Calculated properties

- CrMoP2 in P-6m2, 4 + 4 superlattice: HSEsol volume 12.7 Å³/atom
- FeCo4ZnGa2 in P4/mmm: SevenNet-l3i5 (machine-learned potential) volume 11.9 Å³/atom
- monoclinic Al1 P1 Rb1 in C2/m, no. 12: DFT-PBEsol volume 25.2 Å³/atom
- Ag2AlGaO4 in P-6m2, 2 + 2 superlattice: DFT-r2SCAN volume 11.5 Å³/atom
- NiB in Cmcm: SCAN volume 7.8 Å³/atom; vs experiment: volume 8.02 Å³/atom (diffraction)
- monoclinic ordered InAl0.5Ga0.5NAs in Pc, no. 7, 2/2 superlattice: DFT-r2SCAN volume 18.9 Å³/atom
- cubic CaSiO3 perovskite in Pm-3m: AFQMC volume 9.1 Å³/atom; vs experiment: CaSiO3 (P-1): volume 13.23 Å³/atom (diffraction)
- hexagonal In1 S1 Sc2 in P63/mmc, no. 194: DFT-PBEsol volume 20.3 Å³/atom
- Ca2Cu2BiSb in P-4m2, 2 + 2 superlattice: PET-OMAD-S (machine-learned potential) volume 23.0 Å³/atom
- orthorhombic Cu2 Sc1 in Imma, no. 74: DFT-r2SCAN volume 15.3 Å³/atom
- tetragonal Pt1 Y3 Zn2 in P4/mmm, no. 123: PET-OMat-S (machine-learned potential) volume 22.3 Å³/atom
- orthorhombic Ag1 Au1 in Pbcm, no. 57, 2/2 superlattice: EAM (force field) volume 16.9 Å³/atom
- PbFCl-type lanthanum fluoride selenide in P4/nmm, no. 129: SevenNet-l3i5 (machine-learned potential) volume 20.8 Å³/atom
- MoCoRhAl3 in P4/mmm, 1 + 1 superlattice: DFT-r2SCAN volume 13.2 Å³/atom
- tetragonal Mn1 V2 Zr1 in P4/mmm, no. 123: MACE-MPA-0 (machine-learned potential) volume 15.0 Å³/atom
- monoclinic ordered MgSn0.5Si0.5N2 in Cm, no. 8, 1/1 superlattice: DFT-PBEsol volume 12.3 Å³/atom
- tetragonal Hf1 In1 N2 in P4/mmm, no. 123, 3/3 superlattice: DFT-r2SCAN volume 12.2 Å³/atom
- trigonal Au1 Cu1 Ni4 in P-3m1, no. 164, 2/2 superlattice: DFT-PBEsol volume 11.9 Å³/atom
- monoclinic Ca1 Cu1 La1 Se3 in P21/m, no. 11: PET-OMat-S (machine-learned potential) volume 26.3 Å³/atom
- trigonal As2 Cu1 Mg1 Y1 in P3m1, no. 156: DFT-PBEsol volume 20.1 Å³/atom
- monoclinic Ga1 Rh1 Zn2 in P21/m, no. 11: DFT-PBEsol volume 13.9 Å³/atom
- monoclinic Ir4 V1 W1 in P2/m, no. 10, 1/1 superlattice: DFT-HSE06 volume 14.1 Å³/atom
- HfZrAl in C2/m, 2 + 2 superlattice: DFT-r2SCAN volume 20.3 Å³/atom
- hexagonal Ag2 Cu1 In4 Ni1 in P-6m2, no. 187, 2/2 superlattice: WC volume 18.3 Å³/atom